DFT results

Within r2SCAN+D3, Ba2ZnSi2O7 (#15) is found to have a formation energy of -3.03 eV per atom. Within PBE+D3, BeSO4 (#82) is found to have a formation energy of -1.83 eV per atom. As measured, it has a formation enthalpy of -1205.2 kJ/mol, or -2.0818 eV/atom (298 K). Within PET-OMATPES (a learned potential that was trained on r2SCAN), at its own relaxed structure and not DFT's, cubic Laves phase LuAl2 (Fd-3m) is found to have a formation energy of -0.53 eV per atom. Lu5Sn3 intermetallic (#193) was studied in B3LYP, where its formation energy equals -0.66 eV per atom. L12 Ni3Al was studied in MACE-MPA-0 (a learned potential that was trained on PBE), at its own relaxed structure and not DFT's, where its formation energy equals -0.43 eV per atom. In experiments on it, the formation enthalpy is -37.6 kcal/mol (Cu3Au type). Within BLYP, W5Si3-type Cr5Si3 is found to have a formation energy of -0.09 eV per atom. Measurements on Cr5Si3 (I4/mcm) find a formation enthalpy of -0.35 eV/atom. Within r2SCAN0, YAg2 intermetallic (#139) is found to have a formation energy of -0.31 eV per atom. Measurements on it find a formation enthalpy of -79.8 kJ/mol (high-temperature direct synthesis calorimetry). orthorhombic Ag8SiS6 was studied in BLYP (remark: it relaxed far from the starting structure), where its formation energy equals -0.23 eV per atom. Within r2SCAN+rVV10, RuIn3 intermetallic (#136) is found to have a formation energy of -0.23 eV per atom. Within revPBE+D3, Pb4(BO3)2(SO4) (#14) (remark: D3 may have made this false) is found to have a formation energy of -1.64 eV per atom. NaCl-type LaN was studied in GGA-PBEsol, where its formation energy equals -1.36 eV per atom. Measurements on it find a formation enthalpy of -72 kcal/mol (298 K). Within AM05, A15 Cr3Ga is found to have a formation energy of -0.10 eV per atom. As measured, it has a formation enthalpy of -47.2 kJ/mol (powder, 298 K, direct synthesis calorimetry). Within HSE06, corrected for spin-orbit coupling, matlockite-type PbBrF is found to have a formation energy of -1.60 eV per atom. Within PBE+D3, triclinic CuWO4 (P-1) is found to have a formation energy of -1.57 eV per atom. In the lab, CuWO4 (P-1) shows a formation enthalpy of -1105 kJ/mol (298 K). Within RPBE, wurtzite BeO (#186) is found to have a formation energy of -2.57 eV per atom. Experimentally, it has a formation enthalpy of -609.4 kJ/mol (bromellite, 298.15 K). La4Cu6MnS10 (lanthanum copper manganese sulfide) (#2) was studied in r²SCAN, where its formation energy equals -1.43 eV per atom.